First-principles data

Compound, Space group, Case, Functional, Remark, Result, measured
TmB18C3, No. 44, (031) facet, r²SCAN, may be polar, surface formation energy 2.74 J/m^2, -
CeScCdH7, P4/nmm, -, r²SCAN+rVV10, the magnetic order is undecided, maximum local moment m_max 0.94 Bohr magnetons; μ_0M_s 0.12 T; spin polarization ratio at the Fermi energy (absolute value) 41 %; ferromagnetic stabilization energy relative to the lowest competing magnetic order 3 meV per magnetic atom, -
MoW, No. 227, -, "PBEsol+DMFT at 600 K with a fixed double counting, paramagnetic", -, "paramagnetic DMFT band gap 0.0 eV; DMFT mass renormalization 1.05; DMFT Sommerfeld coefficient per mole of formula units 2.8 mJ/(mol K²); highest DMFT-calculated instantaneous local moment along the quantization axis 1.73 Bohr magnetons; DMFT long-time local moment along one axis in the paramagnetic state, maximum over sites 0.05 Bohr magnetons", -
VNb2S9, No. 11, -, r²SCAN+rVV10, -, volume 18.4 Å^3/atom, -
MoBa3OSe4, No. 12, -, r²SCAN, the magnetic order is undecided, maximum local moment m_max 0.22 Bohr magnetons; μ_0M_s 0.00 T; spin polarization ratio at the Fermi energy (absolute value) 0.00 %; ferromagnetic stabilization energy relative to the lowest competing magnetic order -1 meV per magnetic atom, -
WSnZnO6, No. 60, -, r²SCANh, -, calculated direct band gap 4.53 eV; ρ 7.63 g/cm3, -
TiMnN2, No. 156, -, r²SCAN, -, net magnetization μ₀M with unconstrained spin directions 0.00 T; m_net per magnetic atom (spins free to rotate) 0.00 Bohr magnetons, -
In23C40F37, No. 1, -, r²SCAN+rVV10, -, ρ 4.35 g/cm3; formation energy ΔEcp relative to the most competing phases 26 meV atom⁻¹; cohesive energy of the solid 5.40 eV atom⁻¹; density of states at the Fermi level 0.01 per eV per atom, -
WCu4O5, No. 129, -, r²SCAN, -, ρ 6.18 g/cm3; formation energy ΔEcp relative to the most competing phases 149 meV atom⁻¹; cohesive energy of the solid 4.86 eV atom⁻¹, -
SiB2O5, No. 20, -, r²SCAN+rVV10, -, K0 27 GPa, -
AlInNi2O5, No. 2, -, r²SCAN+U, -, ρ 5.90 g/cm3; formation energy ΔEcp relative to the most competing phases 42 meV atom⁻¹, -
Zr2Cr3Si5, P1, -, r²SCAN, -, volume 14.9 Å^3/atom, -
Al3BC3, No. 62, -, r²SCAN, -, net magnetization 0.00 μB/atom, -
Be2Zr2SiB, No. 189, -, r²SCAN, -, volume 13.2 Å^3/atom, -
Fe3Sc2Si3, No. 11, -, r²SCAN, -, formation enthalpy -0.46 eV atom⁻¹, -
RuAlO4, No. 13, -, r²SCAN+U, -, modulus of rigidity (G) 131 GPa; Young's modulus 332 GPa, -
LaThCo4B4, P4/mmm, -, r²SCAN, -, calculated energy band gap 0.00 eV, -
Zn3CoTe5, P3, -, r²SCAN+rVV10, -, ρ 6.16 g/cm3; formation energy ΔEcp relative to the most competing phases 51 meV atom⁻¹; cohesive energy of the solid 2.88 eV atom⁻¹; density of states at the Fermi level 0.23 per eV per atom, -
InZnPTe, No. 156, -, r²SCAN+rVV10, -, K0 60 GPa, -
CuFe2Ge, No. 123, -, r²SCAN, the magnetic order is undecided, net magnetization 1.29 μB/atom, -
Cu3BiCs2F11, No. 8, -, r²SCAN+U, -, maximum local moment m_max 0.81 Bohr magnetons; μ_0M_s 0.00 T; ferromagnetic stabilization energy relative to the lowest competing magnetic order -24 meV per magnetic atom, -
Bi3Ni3Ti2, No. 63, -, r²SCAN+rVV10, -, volume 20.7 Å^3/atom, -
SnZnSrSe4, No. 43, -, r²SCAN, -, volume 28.4 Å^3/atom, -
SnPO3Cl3, No. 2, -, HSE06, -, calculated direct band gap 4.96 eV, -
V13BaO18, No. 148, (11-20) facet, r²SCAN, -, surface formation energy 1.75 J/m^2, -
AlCo2W3, No. 123, -, r²SCAN, -, maximum local moment m_max 1.45 Bohr magnetons; μ_0M_s 0.00 T; spin polarization ratio at the Fermi energy (absolute value) 0.00 %; ferromagnetic stabilization energy relative to the lowest competing magnetic order -5 meV per magnetic atom, -
MnLiC, No. 57, "double counting: fixed, bands: pbesol, kelvin: 600", "PBEsol+DMFT at 600 K with a fixed double counting, paramagnetic", -, "paramagnetic DMFT band gap 0.0 eV; DMFT mass renormalization 2.52; DMFT Sommerfeld coefficient per mole of formula units 23.1 mJ/(mol K²); DMFT long-time local moment along one axis in the paramagnetic state, maximum over sites 1.07 Bohr magnetons; highest DMFT-calculated instantaneous local moment along the quantization axis 2.18 Bohr magnetons", -
Nb5TiC4, No. 12, -, r²SCAN, -, K0 235 GPa, -
KSb, No. 14, -, r²SCAN, -, volume 38.6 Å^3/atom, volume = 37.95 Å³/atom (diffraction)
CsCl-type ruthenium monosilicide, -, (110) facet, r²SCAN, -, surface formation energy 1.68 J/m^2, -
SnFe7Nb4, No. 164, -, PBEsol, -, volume 13.4 Å^3/atom, -
Cu2Zn2MnSnO6, Pm, -, r²SCAN+U, -, formation enthalpy -1.51 eV atom⁻¹, -